ZnSe in P63mc, -1.6% uniaxial strain along [11-20] | PBEsol (remark: without LO-TO splitting) | ω$_{max}$(Γ) 247 cm⁻¹ [experiment: unstrained ZnSe (zinc blende, F-43m): highest zone-centre phonon 205 cm⁻¹ (powder, 300 K, Raman scattering)]
rhombohedral TiCo$_{2}$Al$_{2}$ in R3m | EAM (force field) (remark: doubtful: it relaxed to a cell whose proportions differ from the given one's by over 8%; without LO-TO splitting) | ω$_{max}$(Γ) 299 cm⁻¹
Al5Pt4Mn in P4/mmm | MACE-MPA-0 (machine-learned potential) (remark: without LO-TO splitting) | ω$_{max}$(Γ) 317 cm⁻¹
monoclinic C$_{6}$H$_{14}$O$_{5}$ in C2, external pressure of 1.5 GPa | r²SCAN+D3(BJ) (remark: without LO-TO splitting) | ω$_{max}$(Γ) 3362 cm⁻¹